Calculated properties

NbWC (P3m1, no. 156), uniaxial [112̄0] strain of -0.5%
functional: vdW-DF-C09
mean atomic volume: 13.1 Å³/atom

TiTa₂IrCo₈ (Cm, no. 8), biaxial ε∥ = +2%, (001) plane
functional: GGA-PBE
lattice parameter a: 9.121 Å
b: 5.301 Å
cell length c: 6.247 Å
theoretical density: 11.80 g/cm3
mean distance to the closest neighbouring atom: 2.548 Å
d_min(Ta–first shell): 2.553 Å

3C-germanium carbide, biaxial ε∥ = +1%, (001) plane
functional: GFN1-xTB (tight binding)
harmonic mean of the directional hole effective masses: 0.491 m_e
energy relative to the unstrained structure: 2.203 meV/atom
⟨σ∥⟩ (tension positive): 2.806 GPa

indium(II) sulfide (P6₃mc, no. 186)
functional: r²SCAN
mean atomic volume: 27.6 Å³/atom
experimental value: InS (Pnnm): volume 23.29 Å³/atom (diffraction)